NaNi<sub>2</sub>ScO<sub>6</sub> [Cc, #9] was studied in r²SCAN+U+rVV10, where its cell volume per atom equals 12.1 Å3/atom. Within r²SCAN, against HSE06's band edges, interstitial K in La4Al2O9 [P21/c] is found to have a donor energy level below the bottom of the conduction band of 0.88 eV and a deepest defect level measured from the nearest band edge of 0.88 eV. LiGaSe2 [P2/m] was studied in r²SCAN+rVV10, where its cell volume per atom equals 23.5 Å3/atom. As measured, LiGaSe2 (Pna21) has a volume of 22.98 Å³/atom (diffraction). Within a search for surface states (r²SCAN), MgSiO<sub>3</sub> [Pbcn, #60] is found to have a calculated energy range of the band gap covered by surface states of 0.62 eV and a calculated intrusion of filled surface bands into the bulk gap of 0.57 eV. The (001) surface of CoNiZnGa<sub>5</sub> [Pmn2<sub>1</sub>, #31] (treated as non-magnetic) was studied in r²SCAN+rVV10, where its E<sub>surf</sub> equals 1.47 J/m². W<sub>3</sub>Ni<sub>4</sub>Pd<sub>5</sub> [Pmmm, #47] was studied in r²SCAN, where its magnetization M equals 0.00 μB per atom. Co<sub>3</sub>SeS<sub>5</sub> [P2<sub>1</sub>, #4] was studied in r²SCAN, where its density ρ equals 5.22 g/cc, its energy above the lowest-energy combination of other phases equals 26 meV/atom, its atomization energy per atom equals 3.91 eV per atom and its density of states at the Fermi energy equals 0.28 per eV per atom. Within r²SCAN, B20 MnSi [P213] is found to have a formation energy from the elements of -0.32 eV per atom. Measurements on it find a formation enthalpy of -60.7 kJ/mol (298 K). CuHgBeGaTe<sub>4</sub> [I-4, #82] was studied in r²SCAN+rVV10, where its magnetization M equals 0.00 μB per atom. Within GGA-PBEsol, ordered Ta<sub>1.5</sub>Nb<sub>0.5</sub>Si [Cmmm, #65] is found to have an average formation energy E<sub>f</sub> for a vacancy set of 2.76 eV. Within r²SCAN+rVV10, Sr<sub>3</sub>Ni<sub>4</sub> [R-3m, #166] is found to have a density ρ of 4.87 g/cc, an energy above the lowest-energy combination of other phases of 50 meV/atom, an atomization energy per atom of 3.61 eV per atom and a density of states at the Fermi energy of 0.55 per eV per atom. Within r²SCAN, MnCu4O2 [R-3] (remark: the magnetic order is undecided) is found to have a magnetization M of 0.00 μB per atom. KAc<sub>2</sub>O<sub>2</sub>N [P-3m1, #164] was studied in PBE0, where its formation energy from the elements equals -2.14 eV per atom. The (0001) surface of W<sub>6</sub>Mo<sub>3</sub>Se<sub>26</sub>S<sub>16</sub> [P3, #143] was studied in DD-RSH-CAM, as a correction to r²SCAN+rVV10, where its IP (DD-RSH-CAM) equals 5.77 eV and its DD-RSH-CAM electron affinity equals 3.71 eV. Within r²SCAN+rVV10, Hf3TiGe7TcF32 [P1] is found to have a cell volume per atom of 14.4 Å3/atom. ZrNbCoNiSi<sub>2</sub> [Pmn2<sub>1</sub>, #31] was studied in r²SCAN, where its magnetization M equals 0.00 μB per atom.